Mg2AgAu4Al (R-3m) | r2SCAN meta-GGA | 11 component of the elastic stiffness tensor in Voigt notation: 172 GPa | 12 component of the elastic stiffness tensor in Voigt notation: 90.2 GPa | 13 component of the elastic stiffness tensor in Voigt notation: 70.3 GPa | 33 component of the elastic stiffness tensor in Voigt notation: 184 GPa | 44 component of the elastic stiffness tensor in Voigt notation: 23.4 GPa | 14 component of the elastic stiffness tensor in Voigt notation: -23.3 GPa
AgScSnZn (Pmmm) | r2SCAN meta-GGA | 44 component of the elastic stiffness tensor in Voigt notation: 45.7 GPa | 55 component of the elastic stiffness tensor in Voigt notation: 43.3 GPa | 66 component of the elastic stiffness tensor in Voigt notation: 54.9 GPa
Zn2Mn(PO4)2 (P21/c) | r2SCAN+U | 44 component of the elastic stiffness tensor in Voigt notation: 45.6 GPa | 55 component of the elastic stiffness tensor in Voigt notation: 27.1 GPa | 66 component of the elastic stiffness tensor in Voigt notation: 28.5 GPa | 15 component of the elastic stiffness tensor in Voigt notation: -4.7 GPa | 25 component of the elastic stiffness tensor in Voigt notation: -6.4 GPa | 35 component of the elastic stiffness tensor in Voigt notation: -10.6 GPa
NiPt2W (Pmmm) | r2SCAN meta-GGA | 44 component of the elastic stiffness tensor in Voigt notation: 152 GPa | 55 component of the elastic stiffness tensor in Voigt notation: 72.5 GPa | 66 component of the elastic stiffness tensor in Voigt notation: 164 GPa
BaGe2O7Ti (C2) | r2SCAN meta-GGA | 46 component of the elastic stiffness tensor in Voigt notation: 10.1 GPa
cubic BaFeO3 (Pm-3m) | r2SCAN+U | 11 component of the elastic stiffness tensor in Voigt notation: 246 GPa | 12 component of the elastic stiffness tensor in Voigt notation: 101 GPa | 44 component of the elastic stiffness tensor in Voigt notation: 114 GPa
AgGeInSe4 (I-4) | r2SCAN+rVV10 | 16 component of the elastic stiffness tensor in Voigt notation: 0.0 GPa
CmTaO4 (P2/c) | r2SCAN meta-GGA | 46 component of the elastic stiffness tensor in Voigt notation: -10.5 GPa
C6Ca3Fe2MgO18 (P-1) | r2SCAN+U | 45 component of the elastic stiffness tensor in Voigt notation: -0.6 GPa | 46 component of the elastic stiffness tensor in Voigt notation: 13.7 GPa | 56 component of the elastic stiffness tensor in Voigt notation: -18.6 GPa
Co6HfSi6 (P6/mmm) | r2SCAN meta-GGA | 11 component of the elastic stiffness tensor in Voigt notation: 390 GPa | 12 component of the elastic stiffness tensor in Voigt notation: 103 GPa | 13 component of the elastic stiffness tensor in Voigt notation: 127 GPa | 33 component of the elastic stiffness tensor in Voigt notation: 530 GPa | 44 component of the elastic stiffness tensor in Voigt notation: 129 GPa
CuPtSr3 (P2_1/m) | r2SCAN meta-GGA | 46 component of the elastic stiffness tensor in Voigt notation: -3.0 GPa
Cu8Mn (I4/mmm) | r2SCAN meta-GGA | 11 component of the elastic stiffness tensor in Voigt notation: 247 GPa | 12 component of the elastic stiffness tensor in Voigt notation: 71.4 GPa | 13 component of the elastic stiffness tensor in Voigt notation: 133 GPa | 33 component of the elastic stiffness tensor in Voigt notation: 188 GPa | 44 component of the elastic stiffness tensor in Voigt notation: 88.7 GPa | 66 component of the elastic stiffness tensor in Voigt notation: 26.4 GPa
Ba5S6Sr (C2/m) | r2SCAN+rVV10 | 44 component of the elastic stiffness tensor in Voigt notation: 36.8 GPa | 55 component of the elastic stiffness tensor in Voigt notation: 36.8 GPa | 66 component of the elastic stiffness tensor in Voigt notation: 28.1 GPa | 15 component of the elastic stiffness tensor in Voigt notation: -12.2 GPa | 25 component of the elastic stiffness tensor in Voigt notation: 12.2 GPa | 35 component of the elastic stiffness tensor in Voigt notation: 0.0 GPa
SbV5 (Cmmm) | r2SCAN meta-GGA | 44 component of the elastic stiffness tensor in Voigt notation: 89.4 GPa | 55 component of the elastic stiffness tensor in Voigt notation: 89.6 GPa | 66 component of the elastic stiffness tensor in Voigt notation: 56.2 GPa
CuO3Ta (C2/m) | r2SCAN meta-GGA | 46 component of the elastic stiffness tensor in Voigt notation: -7.7 GPa
Ba3Sc2O5Br2 (I4/mmm) | r2SCAN+rVV10 | 11 component of the elastic stiffness tensor in Voigt notation: 148 GPa | 12 component of the elastic stiffness tensor in Voigt notation: 78.1 GPa | 13 component of the elastic stiffness tensor in Voigt notation: 37.6 GPa | 33 component of the elastic stiffness tensor in Voigt notation: 68.9 GPa | 44 component of the elastic stiffness tensor in Voigt notation: 35.7 GPa | 66 component of the elastic stiffness tensor in Voigt notation: 82.6 GPa
IrNb8 (Fmmm) | r2SCAN meta-GGA | 44 component of the elastic stiffness tensor in Voigt notation: 59.5 GPa | 55 component of the elastic stiffness tensor in Voigt notation: 87.5 GPa | 66 component of the elastic stiffness tensor in Voigt notation: 41.9 GPa
BaSrBiSbO6 (P-1) | r2SCAN meta-GGA | 44 component of the elastic stiffness tensor in Voigt notation: 52.8 GPa | 55 component of the elastic stiffness tensor in Voigt notation: 50.0 GPa | 66 component of the elastic stiffness tensor in Voigt notation: 68.5 GPa | 14 component of the elastic stiffness tensor in Voigt notation: -3.8 GPa | 15 component of the elastic stiffness tensor in Voigt notation: -0.4 GPa | 16 component of the elastic stiffness tensor in Voigt notation: 2.9 GPa
SrAl2C2 (P-3m1) | r2SCAN meta-GGA | 11 component of the elastic stiffness tensor in Voigt notation: 274 GPa | 12 component of the elastic stiffness tensor in Voigt notation: 45.8 GPa | 13 component of the elastic stiffness tensor in Voigt notation: 47.6 GPa | 33 component of the elastic stiffness tensor in Voigt notation: 269 GPa | 44 component of the elastic stiffness tensor in Voigt notation: 101 GPa | 14 component of the elastic stiffness tensor in Voigt notation: -6.9 GPa
Cs3Fe2S4 (Pnma) | r2SCAN+rVV10 | 44 component of the elastic stiffness tensor in Voigt notation: 13.7 GPa | 55 component of the elastic stiffness tensor in Voigt notation: 9.3 GPa | 66 component of the elastic stiffness tensor in Voigt notation: 14.3 GPa
2H-MoS2 | r2SCAN+rVV10 | 11 component of the elastic stiffness tensor in Voigt notation: 230 GPa | 12 component of the elastic stiffness tensor in Voigt notation: 62.9 GPa | 13 component of the elastic stiffness tensor in Voigt notation: 14.2 GPa | 33 component of the elastic stiffness tensor in Voigt notation: 38.5 GPa | 44 component of the elastic stiffness tensor in Voigt notation: 9.7 GPa; vs lab value: C11 = 238 GPa, C13 = 23 GPa, C33 = 52 GPa, C44 = 18.08 GPa (Raman interlayer shear modes)
TiZn6Zr5 (Cmmm) | r2SCAN meta-GGA | 44 component of the elastic stiffness tensor in Voigt notation: 80.0 GPa | 55 component of the elastic stiffness tensor in Voigt notation: 80.1 GPa | 66 component of the elastic stiffness tensor in Voigt notation: 26.6 GPa
Ga3La3Ru2 (C2/m) | r2SCAN meta-GGA | 11 component of the elastic stiffness tensor in Voigt notation: 103 GPa | 12 component of the elastic stiffness tensor in Voigt notation: 63.5 GPa | 13 component of the elastic stiffness tensor in Voigt notation: 29.3 GPa | 22 component of the elastic stiffness tensor in Voigt notation: 134 GPa | 23 component of the elastic stiffness tensor in Voigt notation: 41.3 GPa | 33 component of the elastic stiffness tensor in Voigt notation: 130 GPa
COSc6Sn2 (Fm-3m) | r2SCAN meta-GGA | 11 component of the elastic stiffness tensor in Voigt notation: 200 GPa | 12 component of the elastic stiffness tensor in Voigt notation: 59.2 GPa | 44 component of the elastic stiffness tensor in Voigt notation: 76.0 GPa
Ge2PdPt (Pmn2_1) | r2SCAN meta-GGA | 11 component of the elastic stiffness tensor in Voigt notation: 191 GPa | 12 component of the elastic stiffness tensor in Voigt notation: 127 GPa | 13 component of the elastic stiffness tensor in Voigt notation: 121 GPa | 22 component of the elastic stiffness tensor in Voigt notation: 218 GPa | 23 component of the elastic stiffness tensor in Voigt notation: 110 GPa | 33 component of the elastic stiffness tensor in Voigt notation: 207 GPa
Co2Ta2Ti3 (C2/m) | r2SCAN meta-GGA | 11 component of the elastic stiffness tensor in Voigt notation: 274 GPa | 12 component of the elastic stiffness tensor in Voigt notation: 114 GPa | 13 component of the elastic stiffness tensor in Voigt notation: 123 GPa | 22 component of the elastic stiffness tensor in Voigt notation: 250 GPa | 23 component of the elastic stiffness tensor in Voigt notation: 106 GPa | 33 component of the elastic stiffness tensor in Voigt notation: 262 GPa
La2O8S2Ta3 (Pnnm) | r2SCAN meta-GGA | 11 component of the elastic stiffness tensor in Voigt notation: 285 GPa | 12 component of the elastic stiffness tensor in Voigt notation: 94.0 GPa | 13 component of the elastic stiffness tensor in Voigt notation: 84.4 GPa | 22 component of the elastic stiffness tensor in Voigt notation: 179 GPa | 23 component of the elastic stiffness tensor in Voigt notation: 116 GPa | 33 component of the elastic stiffness tensor in Voigt notation: 335 GPa
CaF8Y2 (Fmm2) | r2SCAN meta-GGA (remark: elastically unstable) | 11 component of the elastic stiffness tensor in Voigt notation: 158 GPa | 12 component of the elastic stiffness tensor in Voigt notation: 28.0 GPa | 13 component of the elastic stiffness tensor in Voigt notation: 38.0 GPa | 22 component of the elastic stiffness tensor in Voigt notation: 142 GPa | 23 component of the elastic stiffness tensor in Voigt notation: 72.7 GPa | 33 component of the elastic stiffness tensor in Voigt notation: 113 GPa
Re2Sc3Si4 (C2/c) | r2SCAN meta-GGA | 44 component of the elastic stiffness tensor in Voigt notation: 120 GPa | 55 component of the elastic stiffness tensor in Voigt notation: 68.3 GPa | 66 component of the elastic stiffness tensor in Voigt notation: 77.5 GPa | 15 component of the elastic stiffness tensor in Voigt notation: 21.1 GPa | 25 component of the elastic stiffness tensor in Voigt notation: 1.4 GPa | 35 component of the elastic stiffness tensor in Voigt notation: 6.3 GPa
PRuSc2 (Amm2) | r2SCAN meta-GGA | 44 component of the elastic stiffness tensor in Voigt notation: 49.4 GPa | 55 component of the elastic stiffness tensor in Voigt notation: 62.9 GPa | 66 component of the elastic stiffness tensor in Voigt notation: 62.7 GPa
AsLaSeSr (R3m) | r2SCAN+rVV10 | 11 component of the elastic stiffness tensor in Voigt notation: 104 GPa | 12 component of the elastic stiffness tensor in Voigt notation: 29.3 GPa | 13 component of the elastic stiffness tensor in Voigt notation: 36.8 GPa | 33 component of the elastic stiffness tensor in Voigt notation: 87.3 GPa | 44 component of the elastic stiffness tensor in Voigt notation: 43.0 GPa | 14 component of the elastic stiffness tensor in Voigt notation: 12.3 GPa
Ba3Hf2O9Ti (P-3m1) | r2SCAN meta-GGA | 11 component of the elastic stiffness tensor in Voigt notation: 320 GPa | 12 component of the elastic stiffness tensor in Voigt notation: 99.9 GPa | 13 component of the elastic stiffness tensor in Voigt notation: 101 GPa | 33 component of the elastic stiffness tensor in Voigt notation: 317 GPa | 44 component of the elastic stiffness tensor in Voigt notation: 112 GPa | 14 component of the elastic stiffness tensor in Voigt notation: -3.1 GPa